Calculated properties

1. ScGe2SbTe5 (space group P3m1), In substituting for Ge (site 2 of 2), 1 in 8: rVV10 lattice constant a 4.292 Å, lattice constant c 17.36 Å, mean distance from the doped site to its 6 nearest neighbours 3.140 Å, change in volume per atom 0.773 %
2. Ga7As3Sb4 (space group Cm): r2SCAN lattice constant a 18.23 Å, lattice constant b 4.204 Å, lattice constant c 10.28 Å, β of the conventional cell 111.8 °
3. Y3Sc2InN6 (space group Cm): PBEsol lattice constant a 17.14 Å, lattice constant b 3.332 Å, lattice constant c 5.789 Å, density 5.920 g/cm³, mean distance to the nearest neighbour 2.304 Å, β of the conventional cell 109.5 °
4. ordered Ge2.5Si0.5N4 (space group I-4): PBE lattice constant a 6.831 Å, lattice constant c 6.767 Å
5. K2Sn2AsSb (space group P3m1): PBE lattice constant a 4.330 Å, lattice constant c 13.05 Å, density 4.013 g/cm³, mean distance to the nearest neighbour 3.060 Å, shortest distance between two atoms 2.810 Å
6. InAlO3 (space group R3m): r2SCAN lattice constant a 3.243 Å, lattice constant c 17.94 Å
7. wurtzite ZnTe (space group P63mc): PBEsol lattice constant a 4.282 Å, lattice constant c 7.049 Å [measured: a = 4.31, c = 7.09 Å (hexagonal high-temperature form, high-temperature form, above 430 C)]
8. ordered YSc0.5In0.5N2 (space group C2/m): PBEsol lattice constant a 10.92 Å, lattice constant b 3.346 Å, lattice constant c 5.808 Å, density 6.251 g/cm³, mean distance to the nearest neighbour 2.318 Å, β of the conventional cell 99.76 °
9. TiTaSi4 (space group Amm2), Ge substituting for Si (site 4 of 4), 5% Ge: r2SCAN lattice constant a 3.580 Å, lattice constant b 3.541 Å, lattice constant c 13.78 Å, mean distance from the doped site to its 8 nearest neighbours 2.622 Å, change in volume per atom 0.732 %
10. PdNiGe (space group P3m1): PBE lattice constant a 4.078 Å, lattice constant c 5.926 Å, density 9.251 g/cm³, mean distance to the nearest neighbour 2.433 Å, shortest distance between two atoms 2.321 Å [measured: PdNiGe (PbFCl type, P4/nmm): density 9.74 g/cm³ (X-ray density, X-ray diffraction)]
11. SrCu4As2 (space group R-3m): PBE lattice constant a 4.202 Å, lattice constant c 23.73 Å, density 6.750 g/cm³, mean distance to the nearest neighbour 2.562 Å, shortest distance between two atoms 2.454 Å [measured: a = 4.203, c = 23.452 Å (diffraction)]
12. moncheite (PtTe2): PBE+D3(BJ) lattice constant a 4.050 Å, lattice constant c 5.099 Å, density 10.32 g/cm³, mean distance to the nearest neighbour 2.705 Å, mean distance from Te to its 3 nearest neighbours 2.705 Å [measured: a = 4.01, c = 5.201 Å (CdI2 type), density 10.16 g/cm³ (moncheite)]
13. K2NaCl3 (space group P-3m1), substitutional Ba impurity at the K site, 1 of 8 replaced: PBEsol lattice constant a 4.319 Å, mean distance from the doped site to its 6 nearest neighbours 3.060 Å, change in volume per atom 5.414 %
14. Co2NiSi6 (space group P-3m1), substitutional Sb impurity at the Si site (next to 1 Co and 3 Ni), 1 of 24 replaced: PBEsol lattice constant a 3.802 Å, lattice constant c 9.267 Å, mean distance from the doped site to its 4 nearest neighbours 2.417 Å, change in volume per atom 2.400 %
15. ScTaMo4 (space group F-43m), substitutional W impurity at the Mo site, doped with 6.25% tungsten: PBE lattice constant a 7.505 Å, mean distance from the doped site to its 6 nearest neighbours 2.663 Å, change in volume per atom 0.140 %
16. ordered Hf0.4Zr0.6S2, free-standing 2D crystal: r2SCAN lattice constant a 3.679 Å, lattice constant b 16.01 Å, height between the outermost atoms 2.893 Å